| formula | space group | system | functional | remark | result | lab value |
|---|---|---|---|---|---|---|
| trigonal Se6Te4Zr5 | P-3m1 | +0.5% biaxial strain parallel to (0001) | HSE12s+SOC | - | theoretical energy gap 0.00 eV | - |
| trigonal barium niobium tin oxide Ba3Nb2SnO9 | P-3m1 | +1% biaxial strain parallel to (10-10) | DFT-r2SCAN | - | N(E) within ~0.4 eV of EF 0.295 states/eV per atom; energy relative to the unstrained structure 2.448 meV per atom; average in-plane stress (σxx + σyy)/2 (tensile > 0) 3.058 GPa | - |
| monoclinic lanthanum palladium platinum silicide La4PdPt3Si4 | C2 | - | DFT-PBEsol | - | theoretical energy gap 0.00 eV | - |
| orthorhombic calcium lanthanum sulfide Ca3LaS4 | Cmmm | - | PET-OMAD-S (machine-learned potential) | without LO-TO splitting | highest-frequency Γ mode without LO–TO splitting 296 cm-1 | - |
| tetragonal LaAgAuGa2 intermetallic | P4/nmm | - | DFT-HSE06 | - | bulk elastic modulus 83 GPa | - |
| MoFeIr2 | P4/mmm | - | DFT-PBEsol | - | N(E) within ~0.2 eV of EF 0.752 states/eV per atom; mean carrier speed at the Fermi energy 4.019 10⁵ m/s | - |
| C6H7N3O3 | P21/c | +0.8% biaxial strain in the (001) plane | PET-OMat-S+D3(BJ) (machine-learned potential) | - | volume 9.4 Å³/atom | unstrained C6H7N3O3 (P21/c): volume 8.66 Å³/atom (120 K, diffraction) |
| Sn2ZrS6 | - | sheet | MACE-MPA-0 (machine-learned potential) | without LO-TO splitting | highest-frequency Γ mode without LO–TO splitting 299 cm-1 | - |
| rhombohedral aluminum nickel sulfide Al3NiS6 | R-3 | - | DFT-PBEsol | - | ΔEf -0.83 eV atom⁻¹ | - |
| tetragonal barium scandium selenide Ba2ScSe4 | I4/mmm | - | BLYP | doubtful: it includes the strain energy of another functional's geometry | ΔEf -1.94 eV atom⁻¹ | - |
| orthorhombic Ge3Pb4Sn | Cmm2 | +2% biaxial strain parallel to (100) | DFT-HSE06 | - | N(E) within ~0.2 eV of EF 0.221 states/eV per atom | - |
| cubic manganese titanium fluoride MnTiF6 | Fm-3m | - | PBEsol+SOC | - | largest atomic spin magnetic moment 4.517 μ_B; largest single-atom μ_orb (magnitude) 0.000 μ_B | - |
| rhombohedral cadmium osmium fluoride CdOsF6 | R-3 | - | SevenNet-0 (machine-learned potential) | - | bulk elastic modulus 15 GPa | - |
| tetragonal chromium hafnium fluoride CrHfF6 | I4/mmm | magnetic moments reversed on every other (110) plane | SCAN+rVV10 | - | largest atomic spin magnetic moment 3.753 μ_B | - |
| triclinic hafnium zirconium tin sulfide Hf2ZrSnS8 | P1 | at p = 0.5 GPa | HSE06+D3(BJ) | - | theoretical minimum vertical band gap 1.594 eV | - |
| orthorhombic Fe4CoNi2 intermetallic | Fmm2 | +2% biaxial strain parallel to (001) | DFT-HSE06 | - | theoretical energy gap 0.00 eV | - |
| orthorhombic Sc6Ru3Pd2 intermetallic | Immm | - | DFT-PBEsol | - | volume 17.6 Å³/atom | - |
| YScO4 | Cm | +0.5% biaxial strain in the (001) plane | rSCAN | - | theoretical minimum vertical band gap 4.121 eV | - |
| tetragonal Na2Se4SiZn | I-4 | at p = 2 GPa | DFT-PBEsol | - | second-order elastic constant C44 16.26 GPa | - |
| tetragonal tantalum phosphide TaP | I41md | - | vdW-DF-cx | - | volume 15.7 Å³/atom | - |
| tetragonal cobalt tantalum silicide Co2TaSi2 | I4/mmm | - | DFT-PBEsol | - | ΔEf -0.57 eV atom⁻¹ | - |
| anti-Ruddlesden–Popper Ca4As2O | I4/mmm | +1.5% biaxial strain in the (100) plane | PET-MAD-S 1.6 (machine-learned potential) | - | volume 23.1 Å³/atom | - |
| trigonal S2Se2TiW | P-3m1 | - | r2SCAN+D3(BJ)-ATM | - | N(E) within ~0.4 eV of EF 0.249 states/eV per atom | - |
| tetragonal Li2MgSiTe4 | I-4 | keeping the Li2MgGeTe4 lattice | PET-OMat-S (machine-learned potential) | - | second-order elastic constant C44 16.08 GPa; Poisson's ratio from the Hill-averaged bulk and shear moduli 0.284; longitudinal sound velocity vl (polycrystalline) 3.200 km s⁻¹; polycrystalline transverse sound velocity 1.757 km s⁻¹; Debye temperature ΘD from the average sound velocity 183.4 K | - |